| Crystal | Space group | Case | observed | Theory | Remark | Result |
|---|---|---|---|---|---|---|
| PtTa2S4Se2 | C2/m | - | - | r²SCAN+D3(BJ) | - | lattice constant a 12.20 angstrom; b-axis length 3.306 angstrom; c lattice constant 9.964 angstrom; crystallographic density Dx 7.685 g/cc; mean nearest-neighbour distance 2.423 angstrom; β (conventional cell) 115.0 deg |
| ordered Hf0.125Ti0.875O2 | P1 | +1% [001] uniaxial strain | - | r2SCAN meta-GGA | - | lattice constant a 5.171 angstrom; b-axis length 5.474 angstrom; c lattice constant 9.373 angstrom; crystallographic density Dx 4.816 g/cc; mean nearest-neighbour distance 1.899 angstrom; distance from titanium to the closest atom in its first coordination shell 1.854 angstrom |
| Ca2MgTe3 | Immm | - | - | DFT (PBEsol) | - | lattice constant a 4.350 angstrom; b-axis length 6.218 angstrom; c lattice constant 13.08 angstrom; crystallographic density Dx 4.574 g/cc; mean nearest-neighbour distance 3.038 angstrom |
| Sc4Pd2AgIn | R-3m | - | - | r2SCAN meta-GGA | - | lattice constant a 4.793 angstrom; c lattice constant 23.56 angstrom; crystallographic density Dx 6.538 g/cc; mean nearest-neighbour distance 2.888 angstrom; distance from scandium to the closest atom in its first coordination shell 2.852 angstrom; maximum first-shell Sc–neighbour separation r_max 3.379 angstrom |
| Pt4CoCuAl6 | I4/mmm | -0.5% equibiaxial strain in (001) | - | r2SCAN meta-GGA | - | lattice constant a 4.289 angstrom; c lattice constant 17.77 angstrom; crystallographic density Dx 10.82 g/cc; mean nearest-neighbour distance 2.566 angstrom; distance from aluminum to the closest atom in its first coordination shell 2.541 angstrom; maximum first-shell Al–neighbour separation r_max 3.078 angstrom |
| H4MnAs3NS6 | R3 | +0.75% equibiaxial strain in (0001) | unstrained H4MnAs3NS6 (R3): a = 9.187, c = 10.854 Å (93 K, diffraction) | HSE06 hybrid DFT | - | lattice constant a 9.351 angstrom; c lattice constant 11.30 angstrom; crystallographic density Dx 2.852 g/cc; mean nearest-neighbour distance 1.845 angstrom; distance from arsenic to the closest atom in its first coordination shell 2.178 angstrom; maximum first-shell As–neighbour separation r_max 2.321 angstrom |
| rosiaite-type NiSb2O6 | P-31m | at 4.5 GPa | NiSb2O6 (P-31m) at ambient pressure: a = 5.076, c = 4.533 Å (powder XRD) | r2SCAN meta-GGA | - | lattice constant a 5.142 angstrom; c lattice constant 4.341 angstrom; crystallographic density Dx 6.652 g/cc; mean nearest-neighbour distance 1.997 angstrom; distance from nickel to the closest atom in its first coordination shell 2.106 angstrom; maximum first-shell Ni–neighbour separation r_max 2.106 angstrom |
| titanium diselenide | R-3m | P = 8 GPa | TiSe2 (hexagonal, P-3m1) at ambient pressure: density 5.26 g/cm³ | r²SCAN+D3(BJ) | - | lattice constant a 3.418 angstrom; c lattice constant 18.16 angstrom; crystallographic density Dx 5.580 g/cc; mean nearest-neighbour distance 2.494 angstrom; distance from selenium to the closest atom in its first coordination shell 2.494 angstrom; maximum first-shell Se–neighbour separation r_max 2.494 angstrom |
| manganese tetraboride | Immm | +1% equibiaxial strain in (001) | unstrained MnB4 (monoclinic): density 4.45 g/cm³ (theoretical density from lattice) | DFT (PBEsol) | - | lattice constant a 2.964 angstrom; b-axis length 4.638 angstrom; c lattice constant 5.343 angstrom; crystallographic density Dx 4.439 g/cc; mean nearest-neighbour distance 1.775 angstrom; distance from manganese to the closest atom in its first coordination shell 2.048 angstrom |
| ordered Ba0.25Sr0.75O2 | Fmmm | -3% [001] uniaxial strain | - | HSE06 hybrid DFT | - | lattice constant a 8.649 angstrom; b-axis length 8.994 angstrom; c lattice constant 9.703 angstrom; crystallographic density Dx 4.648 g/cc; mean nearest-neighbour distance 1.833 angstrom; distance from strontium to the closest atom in its first coordination shell 2.488 angstrom |
| Fe5Ni6Ge | Immm | - | - | r2SCAN meta-GGA | - | lattice constant a 3.583 angstrom; b-axis length 7.033 angstrom; c lattice constant 10.78 angstrom; crystallographic density Dx 8.608 g/cc; mean nearest-neighbour distance 2.468 angstrom |
| CaCuFeGe2 | I-4m2 | - | - | DFT (PBEsol) | not the ground state | lattice constant a 4.055 angstrom; c lattice constant 10.24 angstrom; crystallographic density Dx 6.012 g/cc; mean nearest-neighbour distance 2.543 angstrom; distance from calcium to the closest atom in its first coordination shell 3.143 angstrom; maximum first-shell Ca–neighbour separation r_max 3.265 angstrom |
| ordered Cd0.25Hg0.75S | R3m | - | - | r2SCAN meta-GGA | - | lattice constant a 4.192 angstrom; c lattice constant 40.99 angstrom; crystallographic density Dx 6.728 g/cc; mean nearest-neighbour distance 2.563 angstrom; distance from sulfur to the closest atom in its first coordination shell 2.553 angstrom; maximum first-shell S–neighbour separation r_max 2.574 angstrom |
| ScIrRh2 | P4/mmm | - | - | r2SCAN meta-GGA | - | lattice constant a 3.911 angstrom; c lattice constant 3.889 angstrom; crystallographic density Dx 12.37 g/cc; mean nearest-neighbour distance 2.758 angstrom |
| WMo2 | P-1 | at 15 GPa | - | r2SCAN meta-GGA | - | lattice constant a 2.696 angstrom; b-axis length 5.164 angstrom; c lattice constant 6.778 angstrom; crystallographic density Dx 13.80 g/cc; mean nearest-neighbour distance 2.692 angstrom; distance from molybdenum to the closest atom in its first coordination shell 2.690 angstrom |
| Y3Lu3Ta2O14 | C2 | - | - | r2SCAN meta-GGA | - | lattice constant a 10.42 angstrom; b-axis length 7.475 angstrom; c lattice constant 7.383 angstrom; crystallographic density Dx 7.953 g/cc; mean nearest-neighbour distance 2.085 angstrom; β (conventional cell) 90.04 deg |
| Sc6Zn6SnPb2 | C2/m | P = 3 GPa | - | r2SCAN meta-GGA | - | lattice constant a 7.859 angstrom; b-axis length 13.51 angstrom; c lattice constant 5.382 angstrom; crystallographic density Dx 6.974 g/cc; mean nearest-neighbour distance 2.662 angstrom; distance from zinc to the closest atom in its first coordination shell 2.448 angstrom |
| CoPtCu5 | R3m | +1.2% biaxial strain in the (0001) plane | - | r2SCAN meta-GGA | - | lattice constant a 2.622 angstrom; c lattice constant 43.63 angstrom; crystallographic density Dx 10.96 g/cc; mean nearest-neighbour distance 2.534 angstrom; distance from cobalt to the closest atom in its first coordination shell 2.539 angstrom; maximum first-shell Co–neighbour separation r_max 2.622 angstrom |
| IrAl8 | I4/mmm | -2.25% equibiaxial strain in (110) | - | r2SCAN meta-GGA | - | lattice constant a 8.334 angstrom; c lattice constant 3.831 angstrom; crystallographic density Dx 5.097 g/cc; mean nearest-neighbour distance 2.683 angstrom; distance from aluminum to the closest atom in its first coordination shell 2.665 angstrom; maximum first-shell Al–neighbour separation r_max 2.884 angstrom |
| UCo2Si2 | Fmmm | +2% equibiaxial strain in (001) | - | DFT (PBEsol) | - | lattice constant a 5.527 angstrom; b-axis length 5.532 angstrom; c lattice constant 9.247 angstrom; crystallographic density Dx 9.681 g/cc; mean nearest-neighbour distance 2.409 angstrom; distance from silicon to the closest atom in its first coordination shell 2.260 angstrom |
| Zr2SnS6 | P-3m1 | -2.4% equibiaxial strain in (0001) | - | HSE06+D3 | - | lattice constant a 3.569 angstrom; c lattice constant 18.28 angstrom; crystallographic density Dx 4.064 g/cc; mean nearest-neighbour distance 2.536 angstrom; distance from sulfur to the closest atom in its first coordination shell 2.536 angstrom; maximum first-shell S–neighbour separation r_max 2.537 angstrom |
| Fr3CuAg2Sb2 | C2/m | - | - | HSE06 hybrid DFT | - | lattice constant a 11.88 angstrom; b-axis length 6.865 angstrom; c lattice constant 8.749 angstrom; crystallographic density Dx 6.298 g/cc; mean nearest-neighbour distance 3.139 angstrom; β (conventional cell) 118.3 deg |
| C2H2N6O4 | P21/c | P = 1.5 GPa | C2H2N6O4 (P21/c): a = 9.213, b = 7.761, c = 10.18 Å (single crystal, 293 K, single-crystal X-ray diffraction, on the paper's own axes) | r²SCAN+D3(BJ) | - | lattice constant a 8.640 angstrom; b-axis length 7.577 angstrom; c lattice constant 9.647 angstrom; crystallographic density Dx 2.057 g/cc; mean nearest-neighbour distance 1.220 angstrom; distance from carbon to the closest atom in its first coordination shell 1.084 angstrom |
| LiOsF6 | R-3 | - | a = 5.106, c = 13.611 Å (299 K, synchrotron powder XRD) | HSE06 hybrid DFT | doubtful: two programs disagree under PBEsol | lattice constant a 5.280 angstrom |
| TaMo3 | Immm | +1% [001] uniaxial strain | - | r2SCAN meta-GGA | - | lattice constant a 3.183 angstrom; b-axis length 4.488 angstrom; c lattice constant 9.107 angstrom; crystallographic density Dx 11.97 g/cc; mean nearest-neighbour distance 2.750 angstrom; distance from tantalum to the closest atom in its first coordination shell 2.751 angstrom |
| Mn3Co4 | I4/mmm | - | - | r2SCAN meta-GGA | - | lattice constant a 2.852 angstrom; c lattice constant 20.10 angstrom; crystallographic density Dx 8.137 g/cc; mean nearest-neighbour distance 2.438 angstrom; shortest Co–X distance (X any atom) 2.380 angstrom |
| ReNiSn | F-43m | - | - | r2SCAN meta-GGA | - | lattice constant a 5.904 angstrom; crystallographic density Dx 11.73 g/cc; mean nearest-neighbour distance 2.557 angstrom |
| Cu8Ge | I4/mmm | - | - | r2SCAN meta-GGA | - | lattice constant a 7.615 angstrom; c lattice constant 3.684 angstrom; crystallographic density Dx 9.033 g/cc; mean nearest-neighbour distance 2.520 angstrom; distance from germanium to the closest atom in its first coordination shell 2.555 angstrom; maximum first-shell Ge–neighbour separation r_max 2.583 angstrom |
| Y3Ta2N5O2 | I4/mmm | - | - | HSE06 hybrid DFT | - | lattice constant a 4.013 angstrom; c lattice constant 19.62 angstrom; crystallographic density Dx 7.679 g/cc; mean nearest-neighbour distance 2.111 angstrom; distance from nitrogen to the closest atom in its first coordination shell 1.972 angstrom; maximum first-shell N–neighbour separation r_max 2.013 angstrom |
| Pd2MnGa | Fm-3m | P = 10 GPa | Pd2MnGa (L2_1, Fm-3m) at ambient pressure: a = 6.18 Å | DFT (PBEsol) | - | lattice constant a 5.994 angstrom; crystallographic density Dx 10.41 g/cc; mean nearest-neighbour distance 2.595 angstrom; distance from manganese to the closest atom in its first coordination shell 2.595 angstrom; maximum first-shell Mn–neighbour separation r_max 2.595 angstrom; ΔV/V0 -5.016 % |
| La4SnPbO10 | P2/m | +4.5% [010] uniaxial strain | - | HSE06 hybrid DFT | - | lattice constant a 6.496 angstrom; b-axis length 3.569 angstrom; c lattice constant 9.631 angstrom; crystallographic density Dx 7.745 g/cc; mean nearest-neighbour distance 2.247 angstrom; distance from tin to the closest atom in its first coordination shell 2.027 angstrom |
| Pt3S2Se2Te2 | P3m1 | +3% [11-20] uniaxial strain | - | r²SCAN+rVV10 | - | lattice constant a 3.795 angstrom; c lattice constant 15.20 angstrom; crystallographic density Dx 9.146 g/cc; mean nearest-neighbour distance 2.523 angstrom; distance from tellurium to the closest atom in its first coordination shell 2.609 angstrom; maximum first-shell Te–neighbour separation r_max 2.641 angstrom |